Simulation summary

Within r2SCAN+rVV10, C$_6$H$_6$CdN$_4$O$_4$ (space group P$\bar{1}$) is found to have a volume of 10.5 Å³/atom. When C6H6CdN4O4 (P-1) is measured, the volume is 10.62 Å³/atom (223 K, diffraction).
Tl2ZnMnF6 (space group Fm-3m) was studied in r2SCAN+U, where its volume equals 14.6 Å³/atom.
Within r2SCAN+rVV10, Na$_2$LiI$_3$ (space group Immm) is found to have a volume of 30.7 Å³/atom.
BaSrMgBi$_2$ (space group Cmc2$_1$) was studied in r2SCAN+rVV10, where its volume equals 36.9 Å³/atom.
Within r2SCAN+U, Cs$_8$Fe$_2$O$_7$ (space group P2$_1$/c) is found to have a volume of 24.7 Å³/atom.
TiTa$_3$(PO$_4$)$_6$ (space group P1) was studied in r2SCAN+U, where its volume equals 14.2 Å³/atom.
Within r2SCAN, CaAu2Zn2 (space group P4/nmm) is found to have a volume of 20.0 Å³/atom.
CuC$_{10}$N$_2$H$_6$Br$_6$ (space group P$\bar{1}$) was studied in r2SCAN+rVV10, where its volume equals 15.6 Å³/atom. When it is measured, the volume is 16.30 Å³/atom (295 K, diffraction).